Within GFN1-xTB (tight binding), Sn₅Ge₄C [R3m, #160] is found to have a volume of 24.9 Å³/atom. In6AsSb5 [P3m1] (+3% biaxial strain in the (0001) plane) was studied in r2SCAN, where its volume equals 35.6 Å³/atom. CsCl-type TiOs was studied in PBEsol, where its volume equals 14.3 Å³/atom. When TiOs (Pm-3m) is measured, the volume is 14.61 Å³/atom (diffraction). Within PBE+D3(BJ), WReS₄ [P-3m1, #164] is found to have an E_form of -0.67 eV atom⁻¹. Within r2SCAN+D3(BJ), GaAl4As5 [I-4] is found to have a calculated energy band gap of 1.85 eV. NaCrNbS₄ [P2/m, #10] was studied in PET-OMat-S (machine-learned potential), where its lowest optical phonon frequency at Γ (imaginary shown as negative) equals -86.02 1/cm. Within PBEsol, ScIn₃O₆ [R3, #146] (+1.5% (0001) biaxial strain) is found to have a volume of 12.7 Å³/atom. Within PET-OMat-S (machine-learned potential), Y₂ScInN₄ [P2/m, #10] is found to have a compression modulus of 165 GPa. Within PBEsol, BaTiO3 [Amm2] (-0.75% biaxial strain in the (010) plane) is found to have a volume of 12.5 Å³/atom. In experiments on unstrained BaTiO3 (Amm2), the volume is 12.85 Å³/atom (diffraction). NiAs-type CrTe was studied in PBEsol, where its net magnetization equals 1.93 μB/atom. When CrTe (P63/mmc) is measured, the saturation moment per atom is 1.25 μB. Hf₂CoRu₃Si₄ [C222, #21] (using the Hf₂CoNi₃Si₄ cell parameters) was studied in PBEsol, where its average nearest-neighbor distance equals 2.349 Å and its mean distance d_avg of the 4 nearest atoms from the Ru site equals 2.282 Å. rock-salt SrO (at 8 GPa) was studied in PBEsol, where its volume equals 15.7 Å³/atom. When SrO (Fm-3m) at ambient pressure is measured, the volume is 17.19 Å³/atom (298 K, diffraction). VSSe [P-6m2, #187] was studied in r2SCAN, where its net magnetization equals 0.31 μB/atom. Within PBE+D3(BJ), CsCuF₂ [R-3m, #166] is found to have a volume of 17.7 Å³/atom. Within PBE, CdHgO₂ [P4/mmm, #123] is found to have a volume of 14.2 Å³/atom. When CdHgO2 (C2/m) is measured, the volume is 15.04 Å³/atom (diffraction). CoPtSi2 [Pm] was studied in PBEsol, where its lattice constant a equals 5.247 Å, its b-axis length equals 3.397 Å, its unit-cell parameter c equals 11.76 Å, its ρ equals 9.830 g/cm³, its average nearest-neighbor distance equals 2.304 Å and its β (conventional cell) equals 90.27 deg. Zn₅S₄Se [R3m, #160] was studied in PBE, where its E_form equals -0.78 eV atom⁻¹. Pb₂RuSnO₆ [P4/mmm, #123] was studied in PBEsol, where its DOS within ~0.2 eV of E_F equals 0.376 states/eV per atom. Within PBEsol, HfZrN [Cmmm, #65] (at 4 GPa) is found to have a lattice constant a of 7.433 Å, a b-axis length of 7.551 Å, a unit-cell parameter c of 3.229 Å, a ρ of 10.40 g/cm³, an average nearest-neighbor distance of 2.212 Å and a shortest Zr nearest-neighbour distance of 2.232 Å. ScInN₂ [R-3m, #166] (+1.2% (0001) biaxial strain) was studied in PET-OMat-S (machine-learned potential), where its volume equals 12.5 Å³/atom. Within PET-OMat-S (machine-learned potential), BaCuFeAs2 [F222] is found to have a VRH shear modulus G of 27.65 GPa, a VRH-averaged elastic modulus E of 69.53 GPa, a highest Gamma-point phonon wavenumber of the calculated cell of 228.7 1/cm, a ν_H of 0.257, a longitudinal sound velocity v_l (polycrystalline) of 3.640 km/s and a shear sound speed (polycrystalline) of 2.081 km/s. YInGa2O6 [P-3m1] (+3% biaxial strain in the (0001) plane, other dimensions held) was studied in PBEsol, where its hole effective mass (harmonic mean over directions) equals 1.918 m₀, its elastic strain energy equals 23.35 meV atom⁻¹ and its mean biaxial stress (tension positive) equals 10.07 GPa. Within MACE-MPA-0 (machine-learned potential), SrPbTi₂O₆ [P4/mmm, #123] is found to have a volume of 12.4 Å³/atom. Within SCAN, TaWMo₂Si₈ [I-4m2, #119] is found to have a DOS within ~0.4 eV of E_F of 0.227 states/eV per atom.